Computed values

[LDA] SnSi2Ge3 [Imm2], (010) surface, 18.2 Å film, hydrogen-capped: conduction band minimum below the vacuum level = 3.49 eV
[GGA-PBE] beta-Si3N4 [P63/m], (0001) surface, 7.3 Å film: avg. NN distance r_NN = 1.686 Å, separation of the film's two opposite outermost atomic planes = 6.419 Å, shortest nearest-neighbor distance = 1.611 Å
[r²SCAN] Pb3Sn2SSe4 [R3m]: calculated energy gap = 0.22 eV
[r²SCAN] Ti3Co4Al5 [Pm], Hf substituting for Ti (site 3 of 3), 1 in 6 (remark: doubtful: it includes the strain energy of another functional's geometry): energy of substitution = 0.24 eV
[r²SCAN] YAgSi [P-62m]: calculated energy gap = 0.00 eV
[WC] Ge2SeSnTe2 [P3m1, trigonal] (remark: doubtful: the k-points may have missed a band edge, or a crossing of bands): calculated widest DOS gap near the Fermi level E_F = 0.535 eV, calculated energy gap between occupied and unoccupied states = 0.535 eV
[PBE+D3(BJ)] gamma-gallium monoselenide [R3m, rhombohedral], nanosheet, 4-layer slab (remark: doubtful): VBM depth below vacuum = 5.24 eV; vs expt.: GaSe (P-6m2): ionisation energy = 5.4 eV (ultraviolet photoemission in ultrahigh vacuum)
[GGA-PBEsol] Cu3Se2 [Cm, monoclinic], neutral Cu monovacancy (V_Cu) (7-fold site), supercell of 30 atoms: mean outward displacement of first-shell atoms from the defect site = -0.062 Å, largest displacement magnitude among host-lattice atoms = 0.103 Å
[LDA] CoNi2Si6 [P-3m1, trigonal], neutral Ni monovacancy (V_Ni), pure-element reservoirs, 36-atom supercell (remark: doubtful: it includes the strain energy of another functional's geometry): energy of formation = 2.97 eV
[rev-vdW-DF2] S3Sn2Te [P3m1, trigonal], Cl-for-S substitution (Cl_S) (site 2 of 3), 1 in every 12 substituted: energy of substitution = -0.34 eV
[GGA-PBE] Hf2Zr2CN3 [R-3m], neutral Hf-on-Zr antisite, 32-atom cell, from the pure elements: energy of formation = -0.08 eV
[GGA-PBE] alpha-elemental tin: lattice constant a = 6.660 Å, ρ = 5.339 g/cm^3, avg. NN distance r_NN = 2.884 Å, shortest distance between non-H atoms = 2.884 Å; vs expt.: a = 6.489 Å (α (gray tin, diamond cubic), 298 K), density = 5.75 g/cm³ (grey, diamond, 298 K)